Computed values

When VPt3 (Pm-3m) is measured, the volume is 14.59 Å³/atom (diffraction). Within vdW-DF-C09, VPt3 in Pm-3m is found to have a volume of 14.6 Å³/atom. triclinic Br3I in P-1 was studied in r²SCAN+D3(BJ), where its volume equals 35.0 Å³/atom. Within MACE-MPA-0+D3(BJ) (machine-learned potential), tetragonal F4O5Pb3Ti2 in I4/mmm (pressure: 8 GPa) is found to have a volume of 12.4 Å³/atom. trigonal Au2BiIn2 in P-3m1 was studied in r²SCAN, where its volume equals 25.2 Å³/atom.